| Crystal | Space group | System | Method | Remark | Atomic volume [Å3/atom] | lab value |
|---|---|---|---|---|---|---|
| Sn2NiCu3Ag2 | Amm2, orthorhombic | +2% biaxial strain in the (001) plane | GGA-PBEsol | - | 15.3 | - |
| AlGa2InSe6 | Cm, monoclinic | - | PBE+D3 | - | 23.9 | - |
| B2 PtMn | Pm-3m | - | GGA-PBE | not the ground state | 15.2 | PtMn (P4/mmm): volume = 14.66 Å³/atom (diffraction) |
| CdS | P63/mmc, hexagonal | - | revPBE | - | 21.7 | CdS (F-43m): volume = 24.81 Å³/atom (diffraction) |
| infinite-layer CoCaO2 | P4/mmm, tetragonal | +0.8% uniaxial strain along [100] | rigid-ion Morse (force field) | - | 12.2 | - |
| TaHfC2 | P4/mmm, tetragonal | - | GGA-PBEsol | - | 11.5 | - |
| Ag | Im-3m | - | GGA-PBE | doubtful | 18.0 | Ag (Fm-3m): volume = 16.87 Å³/atom (diffraction) |
| Cu2ScGaO4 | P-3m1 | - | GGA-PBE | - | 12.2 | - |
| GeBiGa3Te7 | P3m1 | +0.75% biaxial strain in the (0001) plane | rVV10 | - | 30.2 | - |
| MoWNbC3 | P-6m2, hexagonal | P-6m2 order with 14% unlike pairs | GGA-PBEsol | - | 10.5 | - |
| Pb3Ge3STe5 | Pmmm, orthorhombic | - | r²SCAN | - | 30.1 | - |
| Al2InN3 | Cm, monoclinic | - | PET-OMat-S+D3(BJ) (machine-learned potential) | - | 12.0 | - |
| Ba2BiTaO6 | Pmm2 | +4.5% biaxial strain in the (100) plane | PET-OMAD-S (machine-learned potential) | - | 18.6 | - |
| scheelite-type ThGeO4 | - | - | PET-OMat-S (machine-learned potential) | - | 13.0 | ThGeO4 (I41/amd): volume = 14.24 Å³/atom (diffraction) |
| Al3AuCo | P3m1, trigonal | -1% uniaxial strain along [0001] | EAM (force field) | - | 16.9 | - |
| NaSbSeTe | R3m, rhombohedral | - | PET-MAD-S 1.6 (machine-learned potential) | - | 28.9 | - |
| CoPd2PtSi4 | Pm, monoclinic | - | GGA-PBE | - | 14.2 | - |
| Ti2CaSrO6 | P4/mmm, tetragonal | - | r²SCAN | - | 11.7 | - |
| 3C-AlN | - | +1% biaxial strain in the (111) plane | MEAM (force field) | - | 10.5 | unstrained AlN (P63mc): volume = 10.43 Å³/atom (diffraction) |
| Sn3N4 | I-43d, cubic | - | PW91 | - | 15.3 | - |
| V2TiHfN4 | P2/m, monoclinic | +3% biaxial strain in the (001) plane | GGA-PBEsol | - | 9.8 | - |
| wurtzite AlP | P63mc | -1% biaxial strain in the (0001) plane | revPBE+D3(BJ) | - | 19.6 | - |
| AlGaS3 | R-3, rhombohedral | - | MACE-MPA-0 (machine-learned potential) | - | 18.3 | - |
| Cd2HgS2Se | P3m1 | at 2 GPa | GGA-PBE | - | 26.6 | - |